DFT results

compound & space group & case & functional & remark & result & experimental value \\
\hline
La$_2$Rh & Fm$\bar{3}$m, No. 225 & - & LDA & - & formation enthalpy -0.42 eV atom⁻¹ & - \\
Ba$_2$OsBiO$_6$ & R$\bar{3}$, No. 148 & uniaxial [1$\bar{1}$00] strain of -1.5% & LDA & not the ground state & maximum local spin moment 1.782 μB & - \\
BSH & P21/m & - & r2SCAN+rVV10 & doubtful: it includes the strain energy of another functional's geometry & formation enthalpy -0.30 eV atom⁻¹ & - \\
zinc-blende MgTe & - & -3% equibiaxial strain in (111) & WC & - & mean atomic volume 32.2 Å^3/atom & unstrained MgTe (P63mc): volume 32.42 Å³/atom (diffraction) \\
SrCuSi & P4/nmm, No. 129 & - & GGA-PBEsol & - & density of electronic states g(E) within roughly 0.2 eV on either side of the Fermi level 0.488 states/eV per atom; Drude plasma energy ħω_p averaged over directions 4.108 eV; unscreened plasma energy in the basal plane 4.874 eV; unscreened plasma frequency along c 1.765 eV; ⟨ρλ⟩ (orientational average) 15.92 10⁻¹⁶ Ω m²; basal-plane resistivity scaling figure of merit (ρ$_{0λ}$) 11.34 10⁻¹⁶ Ω m² & - \\
LuMgNO & P4/mmm, No. 123 & - & GGA-PBEsol & - & reciprocal of the direction-averaged inverse hole effective mass 0.234 m0; shear modulus (VRH average) 130.1 GPa; E$_{VRH}$ 309.8 GPa; C$_{11}$ 326.1 GPa; C$_{12}$ 64.69 GPa & - \\
AgPtCu & P4/nmm, No. 129 & - & HSE06 & without LO-TO splitting & maximum zone-center phonon frequency (no LO-TO splitting) 228 cm⁻¹ & - \\
ordered Cu$_2$Sn$_{0.5}$Si$_{0.5}$S$_3$ & Cm, No. 8 & -2.4% equibiaxial strain in (001) & r²SCAN & - & mean atomic volume 18.1 Å^3/atom & - \\
MgCdS2 & P-4m2 & -3.6% biaxial strain in the (001) plane & TPSS & - & strain energy 10.19 meV atom⁻¹; ⟨σ$_∥$⟩ (tension positive) -1.907 GPa & - \\
YCuW2O8 & P-1 & - & MACE-MPA-0 (machine-learned potential) & - & mean atomic volume 13.6 Å^3/atom & YCuW2O8 (P1): volume 12.59 Å³/atom (diffraction) \\
Pb$_3$GeS$_3$Se & Pmmm, No. 47 & lattice parameters set to SnPb$_3$S$_3$Se values & r²SCAN & - & lowest zone-center optical phonon frequency (negative if imaginary) -166.5 cm⁻¹ & - \\
BaTiAs$_2$S$_8$ & P$\bar{3}$, No. 147 & - & HSE06 & - & mean atomic volume 23.4 Å^3/atom & - \\
Ba$_2$NiZnAs$_2$ & P$\bar{6}$m2, No. 187 & - & GGA-PBEsol & - & Poisson's ratio (Hill) 0.254; longitudinal wave speed c$_L$ in a polycrystal 3.967 km s⁻¹; transverse sound velocity v$_t$ of the polycrystalline aggregate 2.278 km s⁻¹; θ$_D$^el 259.4 K & - \\
ordered Ga$_{1.5}$Al$_{0.5}$NAs & Cm, No. 8 & - & r²SCAN & - & mass density 5.305 g cm⁻³; avg. NN distance r$_{NN}$ 2.084 Å; cell length a 13.07 Å; unit-cell parameter b 3.578 Å; c 6.211 Å; cell angle beta (conventional cell) 116.9 degrees & - \\
SnHfSi$_2$O$_8$ & C2/m, No. 12 & - & r²SCAN & - & effective mass of electrons 0.43 m0 & - \\
Ga3SbN3As & P3m1 & - & HSE06 & - & density of electronic states g(E) within roughly 0.2 eV on either side of the Fermi level 0.192 states/eV per atom; C$_{11}$ 147.3 GPa; C$_{12}$ 78.57 GPa; C$_{13}$ 3.72 GPa; C$_{33}$ 31.46 GPa; C$_{44}$ -2.54 GPa & - \\
WRu3Si4 & R3 & - & HISS & - & density of electronic states g(E) within roughly 0.2 eV on either side of the Fermi level 0.267 states/eV per atom & - \\
VPt & P4/mmm, No. 123 & - & PET-OMat-S (machine-learned potential) & - & formation enthalpy -0.56 eV atom⁻¹ & - \\
InAl$_2$N$_3$ & P3m1, No. 156 & 1.5 GPa & r²SCAN & - & mean atomic volume 12.0 Å^3/atom & - \\
L10 MnNi & P4/mmm, No. 123 & - & HSE06 & - & density of electronic states g(E) within roughly 0.2 eV on either side of the Fermi level 0.125 states/eV per atom; spin polarization near E$_F$ 100 %; maximum local spin moment 4.072 μB & - \\
AlSeI & C2/m, No. 12 & - & r2SCAN+D3(BJ) & - & lowest zone-center optical phonon frequency (negative if imaginary) 32.86 cm⁻¹ & - \\
Rb2SiGeH6 & Pm & - & GGA-PBEsol & - & formation enthalpy -0.16 eV atom⁻¹ & - \\
NbWRuC$_3$ & Amm2, No. 38 & - & GGA-PBEsol & - & longitudinal wave speed c$_L$ in a polycrystal 7.665 km s⁻¹; transverse sound velocity v$_t$ of the polycrystalline aggregate 4.466 km s⁻¹; θ$_D$^el 677.5 K & - \\
VHfS$_4$ & P$\bar{6}$m2, No. 187 & - & r2SCAN+rVV10 & - & density of electronic states g(E) within roughly 0.2 eV on either side of the Fermi level 0.119 states/eV per atom; spin polarization near E$_F$ 63.87 %; maximum local spin moment 1.147 μB & - \\